B2 iron monosilicide, -2% biaxial strain in the (110) plane by HSE12s → volume 10 Å³/atom
VRh (P4/mmm) by PBEsol (remark: without LO-TO splitting) → top optical phonon 256 cm-1
SrTaNO$_{2}$ (P4mm) by r2SCAN → volume 14 Å³/atom
K2NiF4-type distrontium titanate, +1% biaxial strain in the (110) plane by rigid-ion Morse (force field) (remark: without LO-TO splitting) → top optical phonon 692 cm-1; vs experiment: unstrained Sr2TiO4 (I4/mmm): highest zone-centre phonon 578 cm⁻¹ (powder, Raman)
NiAs-type SnCu, -1% biaxial strain in the (0001) plane by PBEsol → calculated band gap 0.0 eV
Zr$_{2}$NbIr$_{2}$ (Immm), on the lattice of Zr2NbCo2 by PBEsol → density of states within about 0.2 eV of the Fermi level 0.746 states/eV per atom
La$_{2}$Lu$_{4}$CuAg (I4mm) by r²SCAN+SOC → energy of formation -0.1 eV/atom
zinc hexafluorostannate (R$\bar{3}$), -1.5% biaxial strain in the (0001) plane by r2SCAN → volume 13 Å³/atom; vs experiment: unstrained ZnSnF6 (R-3): volume 13.55 Å³/atom (diffraction)